Sn2PbSeTe2 [No. 156] | PET-OMat-S (machine-learned potential) | elastic modulus C44 17.07 GPa | Poisson's ratio (Voigt–Reuss–Hill average) 0.299 | longitudinal sound speed in the polycrystalline material 2.661 km s⁻¹ | transverse elastic wave velocity in the polycrystal 1.424 km s⁻¹ | Debye temperature derived from elastic moduli 148.9 K
Co2Ni2Cu4Al7 [No. 156] | EAM (force field) | elastic modulus C44 26.39 GPa | Poisson's ratio (Voigt–Reuss–Hill average) 0.393 | longitudinal sound speed in the polycrystalline material 5.122 km s⁻¹ | transverse elastic wave velocity in the polycrystal 2.147 km s⁻¹ | Debye temperature derived from elastic moduli 292.4 K
Zn2Sc2S5 [P-3m1] | PET-OMat-S+D3(BJ) (machine-learned potential) | elastic modulus C44 20.06 GPa | Poisson's ratio (Voigt–Reuss–Hill average) 0.264
C5SiN8 [No. 82] | PET-OMat-S (machine-learned potential) | elastic modulus C44 170.6 GPa | Poisson's ratio (Voigt–Reuss–Hill average) 0.226 | estimated Vickers hardness (empirical correlation) 17.67 GPa | longitudinal sound speed in the polycrystalline material 10.26 km s⁻¹ | transverse elastic wave velocity in the polycrystal 6.108 km s⁻¹ | Debye temperature derived from elastic moduli 1025 K
PbSiP2 [No. 156] | PET-MAD-S 1.6 (machine-learned potential) | elastic modulus C44 0.31 GPa | Poisson's ratio (Voigt–Reuss–Hill average) 0.296
CaZrNi10 [No. 191] | PET-OMat-S (machine-learned potential) | elastic modulus C44 72.71 GPa
NbN [Fm-3m] | optB88-vdW | elastic modulus C44 74.84 GPa | Poisson's ratio (Voigt–Reuss–Hill average) 0.318 | longitudinal sound speed in the polycrystalline material 7.666 km s⁻¹ | transverse elastic wave velocity in the polycrystal 3.959 km s⁻¹ | Debye temperature derived from elastic moduli 594.0 K; vs measured: C44 117 GPa (295 K, neutron scattering), Poisson's ratio 0.26 (sound velocity), Debye temperature 363 K (calorimetric, heat capacity); NbN (hexagonal epsilon-NbN, P63/mmc): longitudinal speed of sound 8.77 km/s (ceramic, 300 K, ultrasonic interferometry), transverse speed of sound 4.91 km/s (ceramic, 300 K, ultrasonic interferometry)
Fe2Co3Pt3 [P4mm] | PET-OMat-S (machine-learned potential) | elastic modulus C44 121.7 GPa
RuCoPtRh [No. 99] | SevenNet-0 (machine-learned potential) | elastic modulus C44 15.27 GPa | Poisson's ratio (Voigt–Reuss–Hill average) 0.389 | longitudinal sound speed in the polycrystalline material 3.842 km s⁻¹ | transverse elastic wave velocity in the polycrystal 1.635 km s⁻¹ | Debye temperature derived from elastic moduli 226.9 K
WZ InP | GFN1-xTB (tight binding) | elastic modulus C44 20.34 GPa | Poisson's ratio (Voigt–Reuss–Hill average) 0.332 | estimated Vickers hardness (empirical correlation) 3.870 GPa | longitudinal sound speed in the polycrystalline material 4.742 km s⁻¹ | transverse elastic wave velocity in the polycrystal 2.378 km s⁻¹ | Debye temperature derived from elastic moduli 265.6 K; vs measured: InP (F-43m): Poisson's ratio 0.36, microindentation hardness 4.1 GPa, longitudinal speed of sound 5.13 km/s, transverse speed of sound 3.08 km/s, Debye temperature 425 K (quoted as acoustic-phonon Debye temperature, approximate)
MgZn5O6 [No. 156] | rigid-ion Morse (force field) | elastic modulus C44 42.14 GPa | Poisson's ratio (Voigt–Reuss–Hill average) 0.381 | longitudinal sound speed in the polycrystalline material 6.070 km s⁻¹ | transverse elastic wave velocity in the polycrystal 2.666 km s⁻¹ | Debye temperature derived from elastic moduli 394.7 K
Hf2Ta5C7 [I4/mmm] | SevenNet-0 (machine-learned potential) | elastic modulus C44 97.73 GPa
K2TaNbO6 [No. 123] | SevenNet-l3i5 (machine-learned potential) | elastic modulus C44 82.77 GPa | Poisson's ratio (Voigt–Reuss–Hill average) 0.249 | longitudinal sound speed in the polycrystalline material 7.588 km s⁻¹ | transverse elastic wave velocity in the polycrystal 4.388 km s⁻¹ | Debye temperature derived from elastic moduli 613.2 K
Au [Fm-3m] | WC | elastic modulus C44 34.79 GPa | Poisson's ratio (Voigt–Reuss–Hill average) 0.436 | longitudinal sound speed in the polycrystalline material 3.278 km s⁻¹ | transverse elastic wave velocity in the polycrystal 1.107 km s⁻¹ | Debye temperature derived from elastic moduli 145.5 K; vs measured: C44 42 GPa (fcc, 298 K), Poisson's ratio 0.44 (annealed), longitudinal speed of sound 3.281 km/s (fcc, 293 K), transverse speed of sound 1200 m/s, or 1.2 km/s (293 K, hard drawn), Debye temperature 165 K (fcc)
β-LiPb | PBEsol | elastic modulus C44 17.31 GPa | Poisson's ratio (Voigt–Reuss–Hill average) 0.324 | longitudinal sound speed in the polycrystalline material 2.602 km s⁻¹ | transverse elastic wave velocity in the polycrystal 1.328 km s⁻¹ | Debye temperature derived from elastic moduli 158.9 K
Sr2HfPbO6 [No. 123] | SevenNet-l3i5 (machine-learned potential) | elastic modulus C44 56.04 GPa | Poisson's ratio (Voigt–Reuss–Hill average) 0.267 | longitudinal sound speed in the polycrystalline material 5.599 km s⁻¹ | transverse elastic wave velocity in the polycrystal 3.158 km s⁻¹ | Debye temperature derived from elastic moduli 424.9 K